First-principles data

When Ru3ZnAl4 (Pmmm, orthorhombic) is calculated with r²SCAN+SOC, the enthalpy of formation is -0.6 eV/atom. We ran GGA-PBEsol on TiVSi2C4 (Pm, monoclinic) and found that its v_L (polycrystal) is 8.957 km s⁻¹, its speed of sound (shear waves, polycrystal) is 4.487 km s⁻¹ and its Debye temperature derived from elastic moduli is 670.4 K. When MgAlInS4 (P222) is calculated with r²SCAN, the conduction-band effective mass is 0.27 m_e. Experimentally, CdCl2 (R-3m) has a band gap of 6.4 eV (single crystal, near-normal-incidence reflectance). We ran SCAN on CdCl2 (I-42d, tetragonal) and found that its theoretical direct band gap is 3.593 eV. When Cs2PtF2Br2 (Pmm2) is calculated with HSE (remark: doubtful), the m_h* (harmonic average over directions) is 5.082 m_e. When PbGe4C (P3m1, trigonal) (in the SnGe4C lattice) is calculated with HSEsol, the density of states N(E) averaged over approximately E_F ± 0.2 eV is 0.144 states/eV per atom. We ran DFT-LDA on Ba2CaNbO6 (C2/m, monoclinic) and found that its density of states N(E) averaged over approximately E_F ± 0.2 eV is 0.944 states/eV per atom. We ran r²SCANh on B3PAsSb (P3m1) and found that its theoretical direct band gap is 2.292 eV. We ran PBEsol+DMFT on LaPd2GeSi (I4mm, tetragonal) and found that its largest paramagnetic-state d-shell local moment at long times is 0.010 μB, its maximum instantaneous local moment of a d shell is 0.749 μB and its quasiparticle mass enhancement factor m*/m_b is 1.013. Measurements on Ga3P2Sb (alloy, F-43m) find a highest zone-centre phonon of 335 cm⁻¹ (film, Raman scattering). When Ga3P2Sb (I-4m2, tetragonal) ((001) biaxial strain, ε = +2.4%) is calculated with GGA-PBEsol (remark: without LO-TO splitting), the highest Γ-point phonon frequency is 329 cm-1. We ran PET-OMat-S (machine-learned potential) on NbIr2Cu (I4/mmm) (remark: without LO-TO splitting) and found that its highest Γ-point phonon frequency is 210 cm-1. When HfTaAl2 (Cmmm) is calculated with PET-OMAD-S (machine-learned potential), the enthalpy of formation is -0.3 eV/atom. We ran PET-OMat-S (machine-learned potential) on Mg2CuIn (Cmmm, orthorhombic) and found that its bulk modulus K is 52 GPa. We ran PET-OMat-S (machine-learned potential) on NaScSSe (P3m1, trigonal) (remark: without LO-TO splitting) and found that its highest Γ-point phonon frequency is 314 cm-1. We ran PET-OMAD-S (machine-learned potential) on Ga2InAsSb2 (Imm2, orthorhombic) and found that its average volume per atom is 28 Å3/atom. We ran OFR2 on Zn2HfO4 (Cmmm, orthorhombic) (remark: doubtful) and found that its m_h* (harmonic average over directions) is 1.688 m_e.